{"formula": "trigonal selenium", "case": "uniaxial strain ∥ [1-100]: -4.5%, transverse dimensions constant", "measured": "unstrained Se (trigonal, P3121): highest zone-centre phonon 237 cm⁻¹ (A1 Raman)", "xc": "PET-OMAD-S+D3(BJ) (machine-learned potential)", "remark": "without LO-TO splitting", "maximum zone-center phonon frequency (no LO-TO splitting) [1/cm]": 222}
{"formula": "Cu2Cd3P10", "sg": "R3m", "xc": "PET-OMat-S (machine-learned potential)", "volume per atom [A^3/atom]": 19.9}
{"formula": "TiWSn4", "sg": "Fdd2", "xc": "PET-MAD-S 1.6 (machine-learned potential)", "remark": "without LO-TO splitting", "maximum zone-center phonon frequency (no LO-TO splitting) [1/cm]": 264}
{"formula": "Co2NiIn", "sg": "I4/mmm", "xc": "GGA-PBEsol", "average DOS within approximately ±0.2 eV of the Fermi level [states/eV per atom]": 1.324, "mean Fermi speed [10⁵ m/s]": 2.198, "spin polarisation of the electronic states near the Fermi level [%]": -73.18, "maximum site-projected spin moment [μ_B]": 1.333, "directionally averaged bare plasma frequency [eV]": 5.317, "unscreened plasma energy in the basal plane [eV]": 5.073}
{"formula": "fcc cobalt", "measured": "volume 11.17 Å³/atom (diffraction)", "xc": "TPSS", "volume per atom [A^3/atom]": 10.6}
{"formula": "BaLaFe2O6", "sg": "Fm-3m", "case": "non-spin-polarized", "xc": "GGA-PBEsol", "volume per atom [A^3/atom]": 11.1}
{"formula": "ordered Sn0.5Ge0.5O2", "sg": "Pmn21", "case": "(001) biaxial strain, ε_∥ = -2.4%, ε_⊥ = 0", "xc": "GGA-PBE", "⟨σ_∥⟩ (tension positive) [GPa]": -12.18}
{"formula": "ordered SnS0.5Se1.5", "case": "2D sheet", "xc": "GGA-PBEsol", "remark": "doubtful", "electron affinity (EA) [eV]": 5.35}
{"formula": "GdYTe2", "sg": "P-6m2", "case": "+1.2% equibiaxial strain in (11-20)", "xc": "GGA-PBEsol", "mean Fermi speed [10⁵ m/s]": 1.668, "maximum site-projected spin moment [μ_B]": 6.991, "total energy per atom referenced to zero strain [meV atom⁻¹]": 3.131, "⟨σ_∥⟩ (tension positive) [GPa]": 1.472}
{"formula": "β-gallium(II) sulfide", "measured": "highest zone-centre phonon 360.7 cm⁻¹ (β, 298 K, A1g mode, Raman)", "xc": "MACE-MPA-0+D3(BJ) (machine-learned potential)", "remark": "without LO-TO splitting", "maximum zone-center phonon frequency (no LO-TO splitting) [1/cm]": 356}
{"formula": "ordered Mo0.5W0.5Co2", "sg": "P-6m2", "xc": "WC", "calculated bandgap energy [eV]": 0.00}
{"formula": "CoNi2Cu", "sg": "P2/m", "case": "-2.4% uniaxial strain along [010]", "xc": "r²SCAN", "total magnetic moment per atom [Bohr magnetons per atom]": 0.78}
{"formula": "MgCdSn2O6", "sg": "R3", "xc": "AM05", "electron band mass [mₑ]": 0.21}
{"formula": "GeBi2SeTe3", "case": "2D sheet", "xc": "LDA", "average two-dimensional elastic modulus E_2D [N/m]": 92.43}
{"formula": "CuBiPCl", "sg": "P3m1", "xc": "PBE+D3(BJ)", "lowest ω_opt(Γ) (< 0 if imaginary) [1/cm]": 24.98}
{"formula": "TaNbW5Mo", "sg": "R3m", "xc": "SevenNet-l3i5 (machine-learned potential)", "bulk elastic modulus [GPa]": 271}
{"formula": "WMo3O12", "sg": "Pm", "case": "+2.4% biaxial strain in the (001) plane, other dimensions held", "xc": "rVV10", "average distance from each atom to its closest neighbor [Å]": 1.790, "shortest W–neighbor distance in the first coordination shell [Å]": 1.712, "longest W–neighbour distance in the first coordination sphere [Å]": 2.216}
{"formula": "ZrWGe2Si2", "sg": "C2", "xc": "rSCAN", "calculated bandgap energy [eV]": 0.00}
{"formula": "PbSiP2", "sg": "R3m", "case": "P = 1 GPa", "xc": "PET-OMAD-S+D3(BJ) (machine-learned potential)", "remark": "without LO-TO splitting", "maximum zone-center phonon frequency (no LO-TO splitting) [1/cm]": 526}
{"formula": "4H-silicon carbide", "case": "+1% equibiaxial strain in (0001)", "measured": "unstrained SiC (4H, P63mc): band gap 3.26 eV (indirect)", "xc": "WC", "calculated bandgap energy [eV]": 2.15}
{"formula": "K3LiFe2F9", "sg": "P4/mmm", "xc": "PBE+U", "maximum site-projected spin moment [μ_B]": 4.150}
{"formula": "Er2NiSiGe", "sg": "C2/m", "xc": "GGA-PBE", "enthalpy of formation [eV atom⁻¹]": -0.81}
{"formula": "ordered Zr0.5Ti0.5Si", "sg": "P21/m", "xc": "MACE-MPA-0 (machine-learned potential)", "remark": "without LO-TO splitting", "maximum zone-center phonon frequency (no LO-TO splitting) [1/cm]": 376}
{"formula": "NaTiAs", "sg": "P4/nmm", "case": "on the lattice of NaMnAs", "xc": "revPBE", "calculated bandgap energy [eV]": 0.00}